Ge2TeSe4S2 (C2), [010] axis strained uniaxially by -1%
functional: r²SCAN+rVV10
electronic DOS in a window of about ±0.2 eV centered on the Fermi energy: 0.084 states/eV per atom
strain energy per atom: 0.683 meV/atom
σ (uniaxial, tension positive): -0.888 GPa

GaAlS3 (R32)
functional: PET-OMAD-S (machine-learned potential)
volume: 17.5 Å³ per atom

SnZr3STe7 (P3m1)
functional: r²SCAN
remark: doubtful: it includes the strain energy of another functional's geometry
ΔEf: -0.92 eV per atom

Ga5Al2P3Sb4 (R3m), (0001) in-plane biaxial strain of +3%
functional: GGA-PBEsol
strain energy per atom: 17.79 meV/atom
average of the two in-plane principal stresses (tension taken as positive): 3.628 GPa

Fe3MnB2 (Fmm2)
functional: HSE
magnetic moment per atom: 1.86 Bohr magnetons per atom

TaGeP (P4/nmm)
functional: HSE03
C33: 433.8 GPa
C44: 98.81 GPa
Poisson's ratio νH in the Hill approximation: 0.224
speed of sound (longitudinal, polycrystalline): 5.807 km/s
aggregate shear-wave velocity VS: 3.465 km/s
θD from elastic constants: 454.9 K

YZn2Ga2 (I4/mmm)
functional: r²SCAN
volume: 17.9 Å³ per atom

InAlBP3 (Pmn21)
functional: PET-OMAD-S (machine-learned potential)
remark: without LO-TO splitting
highest optical phonon frequency at Γ: 675 1/cm

SiN2 (Pa-3)
functional: PET-MAD-S 1.6 (machine-learned potential)
directionally averaged lattice thermal conductivity κL at 300 K: 221.9 W m-1 K-1
directionally averaged lattice thermal conductivity at 300 K without isotope scattering: 242.8 W m-1 K-1

NaBi2TaO6 (R3), (10-10) in-plane biaxial strain of -3%
functional: HSE
calculated energy band gap: 4.04 eV

IrNiSi2 (Pmc21)
functional: HSE
volume: 13.0 Å³ per atom

ScMoSnN (P-3m1)
functional: PET-OMAD-S (machine-learned potential)
remark: without LO-TO splitting
highest optical phonon frequency at Γ: 510 1/cm

AuAlSe2 (R-3m)
functional: PET-OMat-S+D3(BJ) (machine-learned potential)
ΔEf: -0.49 eV per atom

Cd3ZnSe3Te (Pm)
functional: HSE
remark: without LO-TO splitting
highest optical phonon frequency at Γ: 204 1/cm

TaCo2B2 (I4/mmm)
functional: HSE03
remark: without LO-TO splitting
highest optical phonon frequency at Γ: 652 1/cm

stannite BeCu2SnSe4
functional: GGA-PBEsol
remark: without LO-TO splitting
highest optical phonon frequency at Γ: 510 1/cm

CsNa2SbSeS3 (Cm)
functional: r²SCAN
harmonic average of the effective mass of holes over crystal directions: 2.079 mₑ
maximum zone-centre phonon frequency ω_max of the modelled cell: 373.1 1/cm
energy relative to the composition-weighted average of CsNa2SbSe4 and CsNa2SbS4 in their I-42m forms: 0.749 meV/atom

IrGe (P213)
functional: r²SCAN
remark: without LO-TO splitting
highest optical phonon frequency at Γ: 221 1/cm

Cu3Au-type MnNi3, [001] axis strained uniaxially by -1%
functional: GGA-PBEsol
calculated energy band gap: 0.00 eV
measured: unstrained MnNi3 (ordered fcc, Pm-3m): band gap 0 eV (metallic, no gap)

Zr4SnC2Se (P-6m2)
functional: vdW-DF
ΔEf: -1.05 eV per atom

PdCuSc2 (Fm-3m)
functional: PET-OMAD-S (machine-learned potential)
remark: without LO-TO splitting
highest optical phonon frequency at Γ: 245 1/cm

ScW (P4/nmm)
functional: r²SCAN
ρλ perpendicular to the c-axis: 12.98 10⁻¹⁶ Ω m²
ρλ product along [001]: 35.36 10⁻¹⁶ Ω m²

TaW5 (Cmmm)
functional: EAM (force field)
volume: 16.1 Å³ per atom

TiAu2 (I4/mmm), +2.4% strain along the [100] axis, no transverse cell relaxation
functional: GGA-PBEsol
electronic DOS in a window of about ±0.2 eV centered on the Fermi energy: 0.617 states/eV per atom
⟨vF⟩: 2.000 10⁵ m/s
degree of spin polarisation around EF: 32.04 %
maximum atom-resolved spin moment: 0.239 μB
strain energy per atom: 5.212 meV/atom
σ (uniaxial, tension positive): 4.182 GPa

bismuth-IV
functional: GGA-PBEsol
lattice parameter a: 11.34 Å
cell parameter along the b axis: 6.660 Å
c: 6.535 Å
crystal density: 11.25 g/cm3
mean distance to the closest neighbouring atom: 3.293 Å
measured: Bi (Cmce): a = 4.53, c = 4.87 Å (film, 1 layer, 295 K, STM, on the paper's own axes); Bi (native bismuth, R-3m): density 9.8 g/cm³

aluminum tetraoxycarbide (Cmc21), +2.25% strain along the [001] axis, no transverse cell relaxation
functional: r²SCAN
remark: without LO-TO splitting
highest optical phonon frequency at Γ: 900 1/cm

NaCeS2 (R-3m)
functional: GGA-PBEsol
volume: 23.6 Å³ per atom

Y2Al (I4/mcm), at the lattice parameters of Y2Ga
functional: r²SCAN
ρλ product along [001]: 12.62 10⁻¹⁶ Ω m²

HfIn2 (P4/mmm)
functional: r²SCAN+SOC
volume: 23.4 Å³ per atom

WRu3N4 (Pmm2)
functional: GGA-PBEsol
volume: 10.0 Å³ per atom

silicon diselenide (P-3m1)
functional: LDA
volume: 20.6 Å³ per atom
measured: SiSe2 (Ibam): volume 28.28 Å³/atom (diffraction)

WV3S8 (P-6m2), on the lattice of WMo3S8
functional: LDA
magnetic moment per atom: 0.07 Bohr magnetons per atom